DFT results

formula, space group, case, method, volume [Å³ per atom], measured
Br2 H1 Y1, "P6₃/mmc, hexagonal", biaxially strained by +2.4% in the (0001) plane, HSE06+D3, 23, -
WAs2, C2/m, -1.2% biaxial strain in the (010) plane, HSE06, 16, -
Sr2PbO4, P21/m, -, MS-B86bl, 20, Sr2PbO4 (Pbam): volume 15.47 Å³/atom (diffraction)
Lu4SnC2Sb, P-6m2, -, BEEF-vdW, 21, -
Pt1 Se1, "P4₂/mmc, tetragonal", -, optB88-vdW, 22, -
N1 Sc1 Sn1, "P6̄m2, hexagonal", -, HSE12s, 17, -
chalcopyrite ZnGeP₂, -, -, SevenNet-l3i5+D3(BJ) (machine-learned potential), 20, volume 20.05 Å³/atom (diffraction)
As1 Cd2 I1, "I4̄2d, tetragonal", P = 3 GPa, PBEsol, 31, -
Zn3CdO2S2, C2, -, HSE06, 17, -
Cl6 Cu2 Ra1, "Immm, orthorhombic", -, PET-MAD-S 1.6 (machine-learned potential), 25, -
Ge5 Pb3, "Pmm2, orthorhombic", -, HSE06, 29, -
H5 Ir1 Sr2, "I4mm, tetragonal", +3.6% [001] uniaxial strain, mBEEF, 15, -